First-principles data

Within HSE06, Ba2MnPoO6 in Fm-3m is found to have a calculated band gap of 1.08 eV.
Within HSE06, Rb2KAgF6 in No. 87 is found to have a calculated band gap of 3.07 eV.
Within r2SCAN, K2B12F12·2H2O in P21/c is found to have a calculated band gap of 3.06 eV.
Within HSE06, Cu3Fe4AmO12 in No. 204 is found to have a calculated band gap of 1.20 eV.
Within r2SCAN+rVV10, C2H5N9O in P21/c is found to have a calculated band gap of 4.14 eV.
Within r2SCAN, BaCuIn2 in No. 63 is found to have a calculated band gap of 0.00 eV.
CeCuGeH in No. 164 was studied in r2SCAN, where its calculated band gap equals 0.00 eV.
Within HSE06, NiSO4·H2O in No. 15 is found to have a calculated band gap of 5.66 eV.
Sr2RuTaO6 in No. 225 was studied in HSE06, where its calculated band gap equals 0.24 eV.
CsLiUSe3 in No. 63 was studied in HSE06, where its calculated band gap equals 2.56 eV.
Y2Se3 in Fddd was studied in HSE06, where its calculated band gap equals 2.07 eV.
Mg3Mn5O4(BO3)4 in P1 was studied in HSE06, where its calculated band gap equals 2.18 eV.
Within HSE06, MnGeOTe in P21/m is found to have a calculated band gap of 1.31 eV.
CsLi2SbI6 in No. 148 was studied in HSE06, where its calculated band gap equals 3.27 eV.
Within r2SCAN+rVV10, RbAc2PaS6 in No. 146 is found to have a calculated band gap of 2.24 eV.
C7H13FeNO9 in No. 2 was studied in HSE06, where its calculated band gap equals 1.89 eV.
MgCuP in No. 129 was studied in HSE06, where its calculated band gap equals 0.67 eV.
Within r2SCAN+U, CsNiTiOF5 in No. 74 is found to have a calculated band gap of 3.60 eV.
Within HSE06, PbSb2O6-type MnSb2O6 is found to have a calculated band gap of 2.99 eV. In the lab, MnSb2O6 (P321) shows a band gap of 1.78 eV (nanostructure, photoacoustic spectroscopy).
CsBSe3 in No. 14 was studied in HSE06, where its calculated band gap equals 2.64 eV.
BaCa2SbP in No. 99 was studied in HSE06, where its calculated band gap equals 2.18 eV.
La2NpZrN4 in No. 10 was studied in HSE06, where its calculated band gap equals 0.00 eV.
La(CN2)Br in No. 11 was studied in HSE06, where its calculated band gap equals 4.54 eV.
VNi12Si3 in No. 123 was studied in r2SCAN, where its calculated band gap equals 0.00 eV.